Lattice constant c: theory against experiment

PdZnF6 (R-3). Calculations give 13.61 Å with DFT-PBEsol and 13.65 Å with DFT-r2SCAN. Measurements give 13.69 Å.

Eu2Cu6P5 (I4/mmm). Calculations give 24.8 Å with PBE+U. Experiment gives 24.613 Å (293 K, diffraction).

Rb5Hg19 (I4/m). Calculations give 10.88 Å with DFT-r2SCAN. Experiment gives 10.51 Å (defect BaAl4 type, tetragonal).

TbCo3Ga2 (P6/mmm). Calculations give 3.838 Å with DFT-PBE. Measurements give 4.063 Å (diffraction).

RbCdCO3F (P-6c2). Calculations give 9.116 Å with DFT-r2SCAN. Measurements give 9.065 Å.

D019 Mn3Ge. Calculations give 4.383 Å with DFT-r2SCAN, 4.539 Å with DFT-HSE06, 4.138 Å with DFT-PBEsol, 4.219 Å with DFT-PBE and 4.544 Å with PBE0. In the lab it is 4.32 Å (hexagonal DO19).

NaUO4 (R-3m). Calculations give 17.51 Å with DFT-r2SCAN and 17.76 Å with DFT-PBEsol. Measurements give 17.66 Å (diffraction).

MgIn2Te4 (I-42m). Calculations give 12.78 Å with DFT-r2SCAN. Measurements give 12.3 Å (β-Cu2HgI4 type, X-ray diffraction).

S (R-3). Calculations give 4.18 Å with r2SCAN+D3(BJ). Measurements give 4.28 Å (rhombohedral, S6 rings, 298 K, X-ray diffraction), 4.27 Å (rhombohedral) and 4.225 Å (183 K, diffraction).

LaRu2Ge2 (I4/mmm). Calculations give 10.05 Å with DFT-PBEsol, 10.19 Å with DFT-PBE and 10.14 Å with DFT-r2SCAN. Measurements give 10.129 Å (polycrystal, X-ray diffraction) and 10.133 Å (CeAl2Ga2 type).

La2SeH4 (R-3m). Calculations give 22.28 Å with DFT-PBEsol. Measurements give 22.609 Å (powder, 310 K, in situ neutron diffraction).

AgBiS2 (R-3m). Calculations give 18.48 Å with DFT-PBEsol, 18.99 Å with DFT-r2SCAN and 19.08 Å with DFT-PBE. Measurements give 19.06 Å (β, matildite).

CH6BF4N3 (R3m). Calculations give 8.585 Å with HSE06+D3. In the lab it is 9.105 Å (diffraction).

LiBSiO4 (I-4). Calculations give 6.837 Å with DFT-PBEsol, 6.842 Å with DFT-HSE06, 6.899 Å with DFT-PBE and 6.829 Å with DFT-r2SCAN. In the lab it is 6.778 Å (single crystal, single-crystal diffraction) and 6.837 Å.

GdTlSe2 (R-3m). Calculations give 22.77 Å with DFT-PBEsol. In the lab it is 23.13 Å (α-NaFeO2 type).

EuCo2Al9 (P6/mmm). Calculations give 3.899 Å with PBE+U and 3.878 Å with DFT-PBE. Measurements give 3.898 Å (293 K, diffraction).